DFT results

CoRu in P4/mmm, (110)-oriented surface, 7.2 Å film by PBEsol (remark: doubtful) → total magnetic moment per atom 0.22 μB/atom
ClINiO8 in R3, two-dimensional (2D) nanosheet, 2 layers by r²SCAN+rVV10 → total magnetic moment per atom 0.18 μB/atom
L10 FePt in P4/mmm by PBE → total magnetic moment per atom 1.64 μB/atom; vs observed: net moment = 1.7 μB/atom
CdIrO3 in Cmcm by PBE → total magnetic moment per atom 0.14 μB/atom
Mn3Sn in P63/mmc, (0001)-oriented surface, 8.5 Å film by r²SCAN → total magnetic moment per atom 2.39 μB/atom
Co6Fe2Ni6PdPt in I-42m by PW91 → total magnetic moment per atom 1.20 μB/atom
CoRuSi2 in P21, (100)-oriented surface, 13.7 Å film by PBE → total magnetic moment per atom 0.06 μB/atom
Co3Fe in P4/mmm, (110)-oriented surface, 3.5 Å film by PBE → total magnetic moment per atom 2.12 μB/atom
Co9Cu in Amm2 by PBE → total magnetic moment per atom 1.46 μB/atom
manganese phosphide (MnP), (001) slab, about 9 Å thick, with B for the outermost P by RPBE → total magnetic moment per atom 0.73 μB/atom
MnFePdNi in P4mm, (110) surface, 3.8 Å film by optB88-vdW → total magnetic moment per atom 2.01 μB/atom
MnNiSeTe in P3m1, (11-20)-oriented surface, 7.8 Å film by PBEsol (remark: doubtful) → total magnetic moment per atom 0.79 μB/atom
Fe3Ni2 in Immm, (001)-oriented surface, 19.7 Å film by LDA → total magnetic moment per atom 1.67 μB/atom
Co in Fm-3m, (111) surface, 12.0 Å film by PW91 → total magnetic moment per atom 1.63 μB/atom
O8Ti2VW in Cm by PBEsol → total magnetic moment per atom 0.19 μB/atom
MnCoO3 in R-3 by PBE (remark: not the ground state) → total magnetic moment per atom 1.20 μB/atom; vs observed: saturation moment per atom = 0.144 μB (ilmenite, extrapolated to 0 K and infinite field)